Calculated properties

With DFT-PBEsol, we obtain for Sn₃N₄ (I4̄3d, No. 220) (at 20 gigapascals) a mean atomic volume of 11.2 A^3/atom.
In experiments on unstrained CrPbO4 (P21/c), the volume is 14.67 Å³/atom (diffraction). Calculations on CrPbO₄ (Cmmm, No. 65) (biaxial ε∥ = -0.5%, (001) plane) with DFT-PBEsol yield a mean atomic volume of 11.6 A^3/atom.
Experiment gives unstrained BaTiO3 (P63/mmc) a volume of 13.21 Å³/atom (296 K, diffraction). Calculations on hexagonal BaTiO3 (P63/mmc) (-2% uniaxial strain along [0001]) with DFT-PBE yield a mean atomic volume of 13.3 A^3/atom.
Calculations on MoTiS2Se2 (P3m1) with rev-vdW-DF2 yield a mean atomic volume of 19.5 A^3/atom.
With DFT-PBE, we obtain for CdPbS₂ (P4/mmm, No. 123) a mean atomic volume of 24.1 A^3/atom.
With SevenNet-l3i5 (machine-learned potential), we obtain for Hf₃V₃Al₆C₁₀ (P3̄m1, No. 164) a mean atomic volume of 11.0 A^3/atom.
Calculations on Hf4ZrN5 (I4/m) (+0.8% biaxial strain in the (001) plane) with DFT-r2SCAN yield a mean atomic volume of 11.7 A^3/atom.
Calculations on CsCl-type RuSi (Pm-3m) with DFT-PBE yield a mean atomic volume of 12.7 A^3/atom.
With DFT-PBEsol, we obtain for Ba₂ZrTiO₆ (Amm2, No. 38) a mean atomic volume of 13.8 A^3/atom.
Calculations on TaNb₂W₃C₅ (Cm, No. 8) (biaxial ε∥ = -2%, (010) plane) with MACE-MPA-0 (machine-learned potential) yield a mean atomic volume of 11.6 A^3/atom.
Calculations on HfTaCN (P3m1, No. 156) (P3m1 atomic arrangement with 25% mixed pairs) with PET-OMAD-S (machine-learned potential) yield a mean atomic volume of 11.6 A^3/atom.
Calculations on ScGaN₂ (P3̄m1, No. 164) with DFT-PBE yield a mean atomic volume of 10.7 A^3/atom.